Calculated properties

Rh2Ni3 (I4/mmm) by DFT-HSE06 (remark: doubtful: the cell isn't fully relaxed) -> calculated bandgap energy 0.00 eV
K2AsOF5 (I4mm) by DFT-HSE06 -> average electron effective mass 0.73 m_e
chalcopyrite AgInSe2 (I-42d), +1.5% biaxial strain in the (110) plane by DFT-HSE06 -> min. optical phonon freq. at Γ (imag. as negative) 32.28 cm^-1
trigonal CrTiSi3C5 (P3m1) by CHGNet 0.3.0 (machine-learned potential) (remark: without LO-TO splitting) -> ω_max(Γ) 787 cm^-1
orthorhombic Ge2Sn4SiC (Amm2), +1.6% [100] uniaxial strain by HISS (remark: without LO-TO splitting) -> ω_max(Γ) 540 cm^-1
trigonal CdZn3S3Te (P3m1) by Stillinger-Weber (force field) -> min. optical phonon freq. at Γ (imag. as negative) 57.03 cm^-1
SnSiC3 (R-3m), on the lattice of GeSiC3 by rVV10 -> calculated bandgap energy 0.00 eV
monoclinic RbSbO2 (C2/c) by DD-r2SCANH -> calculated direct gap Eg,dir 4.438 eV
Fr6H2BrCl3 (Cm), +1.5% biaxial strain in the (100) plane by DFT-r2SCAN -> maximum first-shell Cl–neighbour separation r_max 3.603 Å, strain perpendicular to the (100) plane -1.715 %
SiO2 (R32) by DFT (LDA) -> calculated direct gap Eg,dir 5.612 eV [measured: SiO2 (P42/mnm): optical gap 8.75 eV (single crystal, 290 K, optical absorption threshold)]
KScO2 (P63/mmc) by DFT-PBEsol -> min. optical phonon freq. at Γ (imag. as negative) 75.91 cm^-1, one-third of the trace of the high-frequency dielectric tensor 3.929, direction-averaged n(0) 1.982, optical anisotropy Δn (ne − no) -0.177
rhombohedral BeHgZn2S4 (R3m), +1.5% uniaxial deformation along [1-100], cell otherwise fixed by DFT-r2SCAN -> static dielectric constant ε0 11.2
MAX-phase Mo2GaC, +2% [1-100] uniaxial strain by DFT-PBEsol -> min. optical phonon freq. at Γ (imag. as negative) 81.83 cm^-1
tetragonal HfRuCuSi2 (I-4m2), biaxial ε∥ = +2.25%, (001) plane by HISS -> average volume per atom 14.7 Å³/atom
Ti3Co2Ir3 (P-62m), -1.2% uniaxial strain along [0001] by CHGNet 0.3.0 (machine-learned potential) -> total energy per atom referenced to zero strain 0.450 meV atom⁻¹, uniaxial stress (tension positive) -0.806 GPa
trigonal HfTi2C3 (P3m1) by MS0 -> calculated bandgap energy 0.63 eV
monoclinic Ag4SiGeSe2S4 (Cm) by DFT (LDA) (remark: doubtful: it includes the strain energy of another functional's geometry) -> energy relative to the composition-weighted average of Ag4SiGeSe6 and Ag4SiGeS6 in their Cm forms -16.88 meV atom⁻¹
orthorhombic Au3SF2 (Immm) by HSE06+D3(BJ) -> formation energy per atom -0.25 eV per atom
tetragonal V6Zn2C (I4/mmm) by PET-OMat-S (machine-learned potential) (remark: without LO-TO splitting) -> ω_max(Γ) 714 cm^-1
rhombohedral NiB4 (R-3m) by MACE-MPA-0 (machine-learned potential) (remark: without LO-TO splitting) -> ω_max(Γ) 733 cm^-1
monoclinic Zn2Cd2SeS2Te (Cm) by DFT-PBEsol -> formation energy per atom -0.57 eV per atom
tetragonal ZnInSn (P4/nmm), in the unit cell of ZnInGa by DFT-PBEsol (remark: without LO-TO splitting) -> ω_max(Γ) 220 cm^-1
hexagonal Y3NiLi2Al3 (P-62m) by DFT-HSE06 -> magnetic moment 0.19 μ_B/atom
rhombohedral CaLa2ZrO6 (R3) by DFT-r2SCAN (remark: without LO-TO splitting) -> ω_max(Γ) 651 cm^-1
orthorhombic Cu2HgGeS2Te2 (Fmm2), biaxial ε∥ = -0.8%, (010) plane by DFT-HSE06 (remark: doubtful) -> calculated direct gap Eg,dir 0.635 eV
tetragonal VPt (P4/nmm) by DFT-PBEsol -> average volume per atom 14.2 Å³/atom [measured: VPt (P4/mmm): volume 14.08 Å³/atom (diffraction)]
PtNiSi (F-43m) by DFT-r2SCAN -> average volume per atom 13.9 Å³/atom
rhombohedral Al8PAs3Sb4 (R3m) by DFT-PBEsol -> elastic stiffness constant C13 33.90 GPa, elastic stiffness constant C33 123.8 GPa, elastic stiffness constant C44 28.96 GPa, Poisson's ratio (Hill) 0.272, Vickers hardness HV from an empirical formula 5.048 GPa, longitudinal wave velocity of the polycrystalline aggregate 5.241 km s⁻¹
rocksalt vanadium nitride by DFT-r2SCAN -> N(E) within ~0.4 eV of EF 0.843 states/eV per atom, frequency of the highest optical mode at Γ in the computed cell 545.6 cm^-1
Zr2TaMo3 (P2/m) by MS-PBEl -> N(E) within ~0.2 eV of EF 1.050 states/eV per atom
MoWSe2Te2 (P3m1) by r2SCAN+rVV10 (remark: without LO-TO splitting) -> ω_max(Γ) 324 cm^-1
wolframite-type magnesium molybdate (P2/c), pressurized to 4 GPa by r2SCAN+D3(BJ) -> calculated direct gap Eg,dir 2.989 eV [measured: MgMoO4 (C2/m) at ambient pressure: band gap 4.97 eV (single crystal, optical absorption edge)]